- CaScB4 [P6/mmm], (11-20) surface, 6.3 Å film: PET-OMAD-S (machine-learned potential) surface energy 2.12 J/m2
- SrAu2SnSe4 (010) [I222, orthorhombic], 11.8 Å film: r2SCAN surface energy 0.35 J/m2
- NbOBr2, sheet: HISS+SOC electron affinity 4.26 eV
- NbPdSi (10-10) [P-62m, hexagonal], 3.7 Å film: r2SCAN work function 4.60 eV
- MnNi2S6 [C2/m, monoclinic], sheet, 1 layer: r²SCAN+rVV10 energy of formation -0.50 eV/atom
- fcc nickel: PBEsol volume 10.4 Å³/atom; vs experiment: volume = 10.94 Å³/atom (diffraction)
- Rh4Co [C2/m, monoclinic]: PET-OMat-S (machine-learned potential) elastic constant C44 114.7 GPa, Poisson's ratio (Hill average) 0.240, longitudinal speed of sound in a polycrystal 5.781 km/s, transverse speed of sound in a polycrystal 3.381 km/s, elastic Debye temperature 468.3 K
- Al2NP [Pmn21], neutral N vacancy, 32-atom cell: HSE06 computed widest gap near the Fermi level 0.325 eV, computed gap between filled and empty levels 0.325 eV, net spin moment of the cell 1 μB, largest spin moment on one atom 0.056 μB